Simulation summary

## ScTlS2O8 (P-3m1)
HSE06 results
V/N: 16.4 Å3/atom

## Ta5Zr2 (I4/mmm)
PET-OMAD-S (machine-learned potential) results
remark: without LO-TO splitting
highest phonon wavenumber at q = 0 (without LO–TO splitting): 163 1/cm

## LiZrCoPb (P4/nmm)
HSE06 results
density of states within about 0.4 eV of the Fermi energy: 0.374 states/eV per atom

## NaLaPb2O6 (P4/mmm)
MACE-MPA-0 (machine-learned potential) results
bulk modulus K: 120 GPa

## Ruddlesden–Popper Sr3Ti2O7 (I4/mmm)
DD-RSH-CAM results
calculated direct gap Eg,dir: 4.969 eV

## PbFe2Cl6 (P-31m), with the lattice vectors of PbMn2Cl6
revTPSS results
density of states within about 0.2 eV of the Fermi energy: 1.081 states/eV per atom
DOS spin polarization near EF: -100 %
highest spin moment of any atom: 3.540 Bohr magnetons

## tetragonal zircon BiVO4, uniaxial [001] strain of +0.75%
HSE06 results
V/N: 14.3 Å3/atom
lab value: unstrained BiVO4 (I41/amd): volume = 14.63 Å³/atom (diffraction)

## AlFeO3 (R3c)
GGA-PBEsol results
remark: not the ground state
total magnetic moment per atom: 1.00 μB per atom
lab value: AlFeO3 (orthorhombic, Pna21): saturation moment per atom = 0.08 μB (powder, approximate, spontaneous magnetization per Fe)

## AsSe (P2_1/c), +2% strain along [010], no Poisson relaxation
rev-vdW-DF2 results
CBM effective mass: 0.54 m_e

## RuCuZn2 (P4/mmm)
GGA-PBEsol results
density of states within about 0.4 eV of the Fermi energy: 0.595 states/eV per atom
relative energy vs. Fm-3m ordering: 7.705 meV per atom

## A15 Nb3Si, -2.25% (001) biaxial strain
PET-OMat-S (machine-learned potential) results
V/N: 16.5 Å3/atom
lab value: unstrained Nb3Si (Pm-3m): volume = 18.79 Å³/atom (diffraction)

## Ag5Cu3 (P2/m), +1.6% (001) biaxial strain
EAM (force field) results
elastic strain energy: 2.662 meV per atom
mean in-plane stress σ∥ (positive = tensile): 1.639 GPa